DFT results

Calculations on tetragonal Zr-Cu-Zn-Al compound ZrCu4ZnAl2 (P4/mmm) with r²SCAN yield a density of states N(E) averaged over approximately EF ± 0.2 eV of 0.312 states/eV per atom.
Calculations on monoclinic Pt-Pd-Pb compound PtPdPb (C2/m) with PET-OMat-S (machine-learned potential) yield a shear modulus (VRH average) of 25.52 GPa, a Young's modulus (Voigt–Reuss–Hill average) of 71.13 GPa, a Poisson's ratio νH in the Hill approximation of 0.394, an aggregate compressional wave velocity VP of 3.119 km/s, a polycrystalline shear wave velocity of 1.306 km/s and a θD from elastic constants of 165.3 K.
Calculations on Mn2Ge (P63/mmc) (+1% biaxial strain in the (0001) plane) with HSE yield a density of states N(E) averaged over approximately EF ± 0.2 eV of 0.609 states/eV per atom, a near-EF spin polarization of -49.27 % and a largest atomic spin magnetic moment of 4.282 μ_B.
With PET-OMat-S (machine-learned potential), we obtain for Rb2NaLiTe2 (P-4m2) an elastic stiffness constant C44 of 7.59 GPa, a Poisson's ratio νH in the Hill approximation of 0.273, an aggregate compressional wave velocity VP of 2.838 km/s, a polycrystalline shear wave velocity of 1.587 km/s and a θD from elastic constants of 159.4 K.
Calculations on tetragonal Mg2PbSiSb4 (I-4) ((001) plane strained biaxially by +1.6%) with optB88-vdW yield an average volume per atom of 34 Å3/atom.
With GGA-PBEsol, we obtain for tetragonal Ni-Cu compound NiCu4 (I4/m) ((001) biaxial strain, ε∥ = +2.4%, ε⊥ = 0) a minimum optical phonon frequency ω_min at the Γ point (imaginary modes negative) of 154.2 cm^-1.
With r²SCAN, we obtain for orthorhombic ordered In0.25Al0.75Sb (Amm2) an average volume per atom of 31 Å3/atom.
Calculations on hexagonal Li2Ca2SbBi (P-6m2) with rVV10 (remark: doubtful: the gap is so narrow that the bands may be inverted) yield a harmonic average of the effective mass of holes over crystal directions of 0.141 m0.
Calculations on ilmenite-type CaPbO3 (R-3) with SevenNet-0 (machine-learned potential) yield a ΔEf of -1.8 eV/atom.
With GGA-PBEsol, we obtain for orthorhombic ordered Rb0.5Cs0.5O3 (Cmmm) (remark: without LO-TO splitting) a highest Γ-point phonon frequency of 1340 cm^-1.
Calculations on tetragonal Hf-Ni compound HfNi4 (I4/m) with r²SCAN yield a ΔEf of -0.3 eV/atom.
With MACE-MPA-0 (machine-learned potential), we obtain for cubic Ti-Ga compound Ti3Ga (Pm-3n) an average volume per atom of 16 Å3/atom. In experiments on Ti3Ga (P63/mmc), the volume is 16.54 Å³/atom (diffraction).
Calculations on monoclinic SrSe3 (strontium selenide) (Pc) with GGA-PBEsol yield a minimum optical phonon frequency ω_min at the Γ point (imaginary modes negative) of 36.14 cm^-1.
With LDA+U, we obtain for zinc-blende ZnSe (F-43m) (remark: without LO-TO splitting) a highest Γ-point phonon frequency of 220 cm^-1. When ZnSe (F-43m) is measured, the highest zone-centre phonon is 205 cm⁻¹ (zinc blende, powder, 300 K, Raman scattering).
Calculations on tetragonal Cu2HgSiSe4 (I-42m) ((001) plane strained biaxially by -1.5%) with HSE yield a calculated direct band gap of 1.118 eV, an E_strained − E_unstrained of 2.485 meV per atom and a mean in-plane normal stress in the tension-positive convention of -1.179 GPa.
Calculations on monoclinic KLaHf2O6 (potassium lanthanum hafnium oxide) (C2/m) with HSE yield a ΔEf of -3.2 eV/atom.